DFT results

crystal	symmetry	case	functional	remark	result	experimental value
KN3	R-3m	-	r²SCAN	-	electron band mass 1.05 m_e	-
orthorhombic TaW₃	Cmmm, No. 65	-	GGA-PBEsol	-	Voigt-Reuss-Hill Poisson ratio ν_VRH 0.304; longitudinal sound velocity v_l (polycrystalline) 4.974 km s⁻¹; transverse acoustic velocity v_T in polycrystalline form 2.637 km s⁻¹; θ_D from elastic constants 347.6 K	-
tetragonal hafnium dihydride	-	-	GGA-PBEsol	-	volume 8 Å³ per atom	volume = 8.77 Å³/atom (diffraction)
cubic Mg₄Rh₃Au	Im-3m, No. 229	-	DFT-LDA	-	volume 15 Å³ per atom	-
rhombohedral WSiC₂	R3m, No. 160	-	GGA-PBEsol	-	elastic constant C13 126.3 GPa; elastic constant C33 461.1 GPa; elastic constant C44 80.17 GPa; directionally averaged bare plasma frequency 3.598 eV; ab-plane unscreened plasma frequency 3.893 eV; bare c-axis plasma frequency ω_p,c 2.919 eV	-
cubic ScCd	Pm-3m, No. 221	on the lattice of AgCd	SCAN	-	electronic density of states near the Fermi level (within about 0.2 eV) 0.711 states/eV per atom; mean Fermi velocity ⟨v_F⟩ 4.524 10⁵ m/s	-
tetragonal ordered Sc₀.₂₅Ga₀.₂₅Al₀.₅N	P4mm, No. 99	-	GGA-PBEsol	-	lattice parameter along the a axis 3.001 angstrom; length of lattice vector c 8.356 angstrom; density ρ 4.958 g/cm^3; ⟨d_NN⟩ 2.014 angstrom; minimum first-shell distance around Sc 2.123 angstrom; maximum first-shell Sc–neighbour separation r_max 2.227 angstrom	-
fcc lanthanum	-	-1% biaxial strain in the (001) plane	r²SCAN	-	product of resistivity and electron mean free path in the ab plane 7.879 10⁻¹⁶ Ω m²; ρ_0 × λ (∥ c) 7.620 10⁻¹⁶ Ω m²; strain energy 0.628 meV/atom; average in-plane stress (tensile positive) -0.322 GPa	-
AuCd-type MoIr	-	-	PET-OMAD-S (machine-learned potential)	-	volume 15 Å³ per atom	volume = 14.64 Å³/atom (diffraction)
trigonal NiAl₂	P-3m1, No. 164	-	rSCAN	doubtful	mean Fermi velocity ⟨v_F⟩ 6.037 10⁵ m/s	-
CsCl-type TiRu	-	-	MS2	-	calculated E_g 0.0 eV	band gap = 0 eV (B2, a metal, no gap)
B11 TiAg	P4/nmm, No. 129	+1.5% biaxial strain in the (001) plane	MACE-MPA-0 (machine-learned potential)	-	volume 18 Å³ per atom	unstrained TiAg (P4/mmm): volume = 17.17 Å³/atom (diffraction)